Ag₇Ge (Fm3̄m, No. 225), +1% biaxial strain in the (001) plane; HSE06; computed E_gap: 0.0 eV
KAlO₂ (Pbca, No. 61), +1.6% biaxial strain in the (001) plane; r2SCAN+rVV10; atomic volume: 14 Å³/atom; vs observed: unstrained KAlO2 (Pbca): volume 14.35 Å³/atom (diffraction)
ordered PdGe₁.₅Si₀.₅ (Aem2, No. 39); PBEsol; density of states within about 0.4 eV of the Fermi energy: 0.328 states/eV per atom
MgGeO3 (R-3), R-3 order with 62% unlike pairs; SevenNet-0 (machine-learned potential); atomic volume: 10 Å³/atom; vs observed: MgGeO3 (C2/c): volume 10.88 Å³/atom (293 K, diffraction)
Hf₂Pd₃Au₄ (C2/m, No. 12), +2.4% uniaxial strain along [010]; GAM; density of states within about 0.2 eV of the Fermi energy: 0.378 states/eV per atom
URh₂Si₂ (I4/mmm, No. 139); r2SCAN; density of states within about 0.4 eV of the Fermi energy: 0.510 states/eV per atom; largest on-site spin moment: 2.252 μB; vs observed: ordered moment 1.95 μB (ThCr2Si2 type, for U)
HfS₂Br₂ (C2/m, No. 12), +3% biaxial strain in the (001) plane; HSE06+D3 (remark: doubtful: two programs disagree under rev-vdW-DF2); strain energy: 12.50 meV atom⁻¹
VFe₃ (Pm3̄m, No. 221); PBEsol (remark: doubtful); density of states within about 0.2 eV of the Fermi energy: 0.966 states/eV per atom; Fermi-surface average of v_F: 3.654 10⁵ m/s; DOS spin polarization near E_F: -34.64 %; shear modulus (VRH average): 106.9 GPa; E_VRH: 279.9 GPa; stiffness matrix element C11: 316.8 GPa